## monoclinic NiPtW₂ [C2/m, monoclinic]
RPBE results
remark: doubtful: it includes the strain energy of another functional's geometry
E_form: 0.1 eV atom⁻¹

## monoclinic ordered GaP₀.₅As₀.₅ [C2/m, monoclinic]
DFT (PBEsol) results
mean atomic volume: 22 A^3/atom

## orthorhombic AlCu₂Ag₂ [Immm, orthorhombic], +2.4% biaxial strain in (100), no Poisson relaxation
DFT-LDA results
DOS near EF (about ±0.2 eV): 0.279 states/eV per atom

## trigonal NbTaN [P3m1, trigonal], ε_[0001] = -1%, uniaxial
RPBE results
calculated bandgap energy: 0.0 eV

## orthorhombic Sn₂CdO₅ [Cmcm, orthorhombic], -4.5% equibiaxial strain in (001)
DFT (PBE) results
calculated smallest direct gap: 1.060 eV

## trigonal MoCr₂ZrN₄ [P3̄m1, trigonal], P3m1 site ordering, fraction of unlike pairs = 25%
DFT-LDA results
DOS near EF (about ±0.4 eV): 0.611 states/eV per atom
energy per atom referenced to the P3m1-ordered phase with 12% unlike pairs: 15.50 meV per atom

## magnesium iodide (MgI₂), 2D form
DFT (PBEsol) results
valence band maximum below the vacuum level: 6.4 eV

## NbAl [R-3m]
MACE-MPA-0 (machine-learned potential) results
mean atomic volume: 18 A^3/atom

## tetragonal tellurium dioxide (TeO₂) [P4₃2₁2, tetragonal]
DFT (PBE) results
bulk modulus: 42 GPa
observed: bulk modulus 45.3 GPa (single crystal, 303 K, resonant ultrasound spectroscopy)

## alpha-beryllium oxide, +3.6% biaxial strain in (0001), no Poisson relaxation
GW (G0W0 from PBE) results
calculated smallest direct gap: 9.255 eV
observed: unstrained BeO (P63mc): band gap 10.6 eV

## tetragonal Ga₃AsSb₂ [I4̄m2, tetragonal], uniaxial strain ∥ [001]: +2.4%, transverse dimensions constant
r2SCAN meta-GGA results
remark: doubtful: differences from other cells or methods may come from unequal k-meshes, smearings or other settings
lowest optical phonon frequency at Γ (imaginary shown as negative): 49.33 cm^-1

## simple cubic bismuth [Pm3̄m, cubic]
r2SCAN meta-GGA results
remark: doubtful
DOS near EF (about ±0.4 eV): 0.594 states/eV per atom
relative total energy (R3̄m phase taken as zero): 76.39 meV per atom

## gallium nitride (GaN), +2.4% biaxial strain in (112̄0), no Poisson relaxation
DFT (PBE) results
strain energy Es: 16.39 meV per atom
average of the two in-plane principal stresses (tension taken as positive): 9.009 GPa

## Li3MnZn2Ge2 [P-3m1]
DFT (PBE) results
a-axis lattice constant: 4.297 angstrom
cell length c: 16.13 angstrom

## rhombohedral magnesium silicon nitride (MgSiN₂) [R3m, rhombohedral], -1.5% equibiaxial strain in (0001)
DFT-LDA results
strain energy Es: 6.546 meV per atom
average of the two in-plane principal stresses (tension taken as positive): -6.658 GPa

## monoclinic Al₅GaP₃Sb₃ [Cm, monoclinic], ε_[010] = +2%, uniaxial
PET-OMat-S (machine-learned potential) results
strain energy Es: 2.595 meV per atom
σ (uniaxial, tension positive): 1.625 GPa

## CdHgZnTe3 [P3m1], -1.2% biaxial strain in the (0001) plane
PET-MAD-S 1.6 (machine-learned potential) results
strain energy Es: 2.144 meV per atom
average of the two in-plane principal stresses (tension taken as positive): -0.901 GPa

## tetragonal AuAgSb [P4/nmm, tetragonal], in the unit cell of MnAuSb
WC results
DOS near EF (about ±0.4 eV): 0.340 states/eV per atom

## WC-type molybdenum phosphide
revPBE results
remark: doubtful: it includes the strain energy of another functional's geometry
E_form: -0.6 eV atom⁻¹

## orthorhombic NbTa₂MoC₄ [Pmm2, orthorhombic], under an applied pressure of 5 GPa
DFT-LDA results
DOS near EF (about ±0.2 eV): 0.604 states/eV per atom

## tetragonal PbK₂F₄ [I4/mmm, tetragonal]
DFT (PBEsol) results
E_form: -2.5 eV atom⁻¹

## monoclinic PtZrS₄ [P2/m, monoclinic]
PBE+D3(BJ) results
electron effective mass: 0.41 m₀

## Ge2Si3 [R-3m], +3% biaxial strain in the (11-20) plane
DFT (PBE) results
mean atomic volume: 23 A^3/atom

## orthorhombic RuGe₂ [Cmce, orthorhombic]
revTPSS results
DOS near EF (about ±0.4 eV): 0.586 states/eV per atom

## BaPbZr2O6 [Cm], -1.5% biaxial strain in the (100) plane
DFT (PBEsol) results
a-axis lattice constant: 6.024 angstrom
cell length b: 5.793 angstrom
cell length c: 8.204 angstrom
D_calc: 7.226 g cm⁻³
average distance from each atom to its closest neighbor: 2.148 angstrom
shortest bond length from Zr to its first coordination sphere: 2.031 angstrom

## TiTa5Ru6 [P2/m]
MACE-MPA-0 (machine-learned potential) results
bulk modulus: 242 GPa

## rock-salt RbCl [Fm-3m]
WC results
calculated smallest direct gap: 4.919 eV
observed: band gap 8.2 eV (rocksalt, 80 K, direct, Γ15(3/2)-Γ1 interband threshold, optical absorption)

## tetragonal Sn₂Al₂FeMn [P4̄m2, tetragonal]
DFT (PBEsol) results
mean atomic volume: 17 A^3/atom

## trigonal ordered CdS₀.₅Se₀.₅ [P3m1, trigonal]
DFT (PBE) results
mean atomic volume: 28 A^3/atom

## gallium phosphide (GaP)
WC results
calculated smallest direct gap: 1.418 eV
observed: smallest direct gap 2.78 eV (zincblende, 300 K, at zone centre)

## trigonal MgPbLi₂P₂O₈ [P3̄, trigonal], ε_[112̄0] = +1.6%, uniaxial
DFT (PBE) results
mean ε_trans: -0.440 %

## tetragonal Ti₂HfSi₂ [I4/mmm, tetragonal], in the unit cell of HfNi₂Si₂
DFT (PBE) results
average distance from each atom to its closest neighbor: 2.328 angstrom
mean distance d_avg of the 4 nearest atoms from the Ti site: 2.336 angstrom